Task: estimate the HSE06 result for CuV5O12 in C2.
Answer: volume 13.5 Å³ per atom

Task: estimate the PBEsol result for Zr3TiN4 in R-3m.
Answer: volume 11.2 Å³ per atom

Task: estimate the r2SCAN result for margarite (CaAl4Si2O10(OH)2).
Answer: volume 10.2 Å³ per atom

Task: estimate the r2SCAN result for Sc4GeS2 in I4_1/amd.
Answer: volume 19.7 Å³ per atom

Task: estimate the r2SCAN result for Mg2O(SO4) in C2/m.
Answer: volume 12.6 Å³ per atom

Task: estimate the r2SCAN result for KGaH4 in Pnma.
Answer: volume 14.8 Å³ per atom
In experiments on it, the volume is 15.26 Å³/atom (diffraction).

Q: What does r2SCAN give for antiperovskite Mn4N in Pm-3m?
A: The volume is 12.5 Å³ per atom.
In the lab, it shows a volume of 11.57 Å³/atom (diffraction).

Task: estimate the r2SCAN result for Er2Re3Co in P6_3/mmc.
Answer: volume 17.5 Å³ per atom

Task: estimate the r2SCAN result for Mn2Be3B2 in Cmmm.
Answer: volume 8.3 Å³ per atom

Q: What does r²SCAN+rVV10 give for Bi3Te4 in R-3m?
A: The volume is 34.5 Å³ per atom.

Q: What does r2SCAN give for MgHfO3 in R3c?
A: The volume is 11.3 Å³ per atom.

Task: estimate the r2SCAN result for Ti3V in Fm-3m.
Answer: volume 16.9 Å³ per atom

Q: What does r²SCAN+U give for ZnCoFe4O8 in R3m?
A: The volume is 10.7 Å³ per atom.

Task: estimate the r2SCAN result for UCu2As2 in P-3m1.
Answer: volume 18.8 Å³ per atom

Task: estimate the r²SCAN+rVV10 result for ZnGaAlTe4 in I-4.
Answer: volume 30.2 Å³ per atom

Q: What does r2SCAN give for Ti6MnRu5 in Immm?
A: The volume is 14.2 Å³ per atom.

Q: What does r2SCAN give for La3ThH8 in Pm-3m?
A: The volume is 14.7 Å³ per atom.

Q: What does r2SCAN give for K2NaAlO3 in C2/m?
A: The volume is 15.7 Å³ per atom.

Task: estimate the r²SCAN+U result for Pr3CoO6 in Cmc2_1.
Answer: volume 15.4 Å³ per atom

Q: What does r²SCAN+rVV10 give for Cs3Ag3Sb2 in R-3m?
A: The volume is 36.2 Å³ per atom.

Task: estimate the r²SCAN+U result for Ni7O8 in Fm-3m.
Answer: volume 9.5 Å³ per atom

Task: estimate the r2SCAN result for Mn4Co5Ga in P4/mmm.
Answer: volume 11.6 Å³ per atom

Task: estimate the r2SCAN result for Ti3NbC4 in Pm-3m.
Answer: volume 10.4 Å³ per atom

Task: estimate the r²SCAN+rVV10 result for Hg3Te2Cl2 in I213.
Answer: volume 28.8 Å³ per atom
When Hg3Te2Cl2 (I213) is measured, the volume is 29.01 Å³/atom (diffraction).